MS2 run on szomolnokite (FeSO4·H2O) finished: isotropic shear modulus = 23.8 GPa, isotropic Young's modulus = 61.5 GPa, isotropic Poisson's ratio = 0.290, elastic constant C11 = 126 GPa, elastic constant C12 = 59.3 GPa, elastic constant C13 = 33.6 GPa
r2SCAN meta-GGA run on manganese aluminate spinel (No. 227) finished: lattice constant a = 8.192 Å; vs expt.: a = 8.225 Å (spinel, 6% Mn on B site, X-ray diffraction)
r2SCAN meta-GGA run on C15 HoRh2 finished: lattice constant a = 7.464 Å; vs expt.: a = 7.426 Å (C15 Cu2Mg type)
r2SCAN0 run on Sr-åkermanite (strontium magnesium disilicate), r2SCAN-optimized structure finished: calculated band gap = 7.40 eV; vs expt.: optical gap 7.29 eV (powder, 10 K, host exciton peak in synchrotron VUV excitation spectrum)
r2SCAN-L run on trigonal tellurium (No. 152) finished: volume = 36.9 Å³/atom; vs expt.: volume 33.99 Å³/atom (diffraction)
r2SCANh run on ZnWO4 (P2/c) (remark: the highest polar mode's) finished: TO phonon at Γ = 880 cm⁻¹
B3LYP run on Li2CdGeS4 (No. 31), r2SCAN-optimized structure finished: calculated band gap = 3.75 eV; vs expt.: band gap 3.1 eV (powder, diffuse reflectance)
r2SCAN+U run on kagome-staircase nickel orthovanadate finished: lattice constant a = 5.920 Å, lattice constant b = 11.402 Å, lattice constant c = 8.238 Å; vs expt.: a = 5.906, b = 11.38, c = 8.24 Å (diffraction, on the paper's own axes)